Computed values

Calculations on AlBP2 (space group P3m1) (+3% uniaxial deformation along [1-100]) with GW (G0W0 from PBE) yield a theoretical smallest direct gap of 1.738 eV.

With rSCAN, we obtain for AlY2N3 (space group P-3m1) a theoretical smallest direct gap of 1.911 eV.

Calculations on berndtite (SnS2) (space group P-3m1) (under biaxial strain of -1% in the (0001) plane) with HSEsol yield a theoretical smallest direct gap of 2.671 eV. When unstrained SnS2 (P-3m1) is measured, the smallest direct gap is 2.88 eV (optical measurement).

With GW (G0W0 from PBE), we obtain for cubic K3Sb a theoretical smallest direct gap of 1.436 eV. As measured, it has a band gap of 1.4 eV (cubic, p-type photocathode).

Calculations on zinc blende ZnS (space group F-43m) (+3% uniaxial deformation along [001], cell otherwise fixed) with HSE06@PBE yield a theoretical smallest direct gap of 3.205 eV. As measured, unstrained ZnS (cubic, F-43m) has a band gap of 3.68 eV (298 K).

With HSE06@PBE, we obtain for Li3Sb (space group Fm-3m) a theoretical smallest direct gap of 3.194 eV. As measured, Li3Sb (Fm-3m) has a smallest direct gap of 3.1 eV (film, optical).

Calculations on LiI (space group Fm-3m) (under biaxial strain of +1.5% in the (001) plane) with DFT (LDA) yield a theoretical smallest direct gap of 4.348 eV. Measurements on unstrained LiI (Fm-3m) find a band gap of 6.4 eV.

With DFT-HSE06, we obtain for tetragonal TiPbO3 (space group P4mm) a theoretical smallest direct gap of 3.957 eV.